DFT results

crystal	symmetry	functional	volume [Å³ per atom]	lab value
In₅O₁₈Sc₃Sn₂Zn₂	#143	r2SCAN meta-GGA	12.0	-
N₁₃Sc₁₄Sn₃	#166	r2SCAN+rVV10	13.0	-
CsCu₅P₂Pd	#123	r2SCAN meta-GGA	18.2	-
ThHf2O6	C2/c	HSE06 hybrid DFT	13.7	-
TiTa3Re4	R-3m	r2SCAN meta-GGA	15.9	-
Fe₄Ge₅Mn₆Si	#8	r2SCAN meta-GGA	13.8	-
Mg₃O₄Zn	#217	r2SCAN meta-GGA	9.4	-
SiS2	P21/c	r2SCAN+D4	23.1	SiS2 (I-42d): volume 21.34 Å³/atom (diffraction)
As₆CsTe₂Th₃Y₄	#166	r2SCAN meta-GGA	28.8	-
AlTa4Te4	Pbam	r2SCAN+rVV10	26.3	-
Ag7In24GeBAs16Se15	Cm	HSEsol	27.2	-
O₂₃Se₃U₃V₂	#5	r2SCAN+rVV10	15.2	-
In₂P₄S₁₂Zn	#3	r2SCAN+rVV10	21.8	-
Ni9Zn2Ga6Al	P6/mmm	r2SCAN meta-GGA	13.8	-
Ba₇BeBr₄₈Ca₁₆	#157	r2SCAN meta-GGA	36.7	-
(CH₄)₈(CS₂)	#5	r2SCAN+rVV10	10.1	-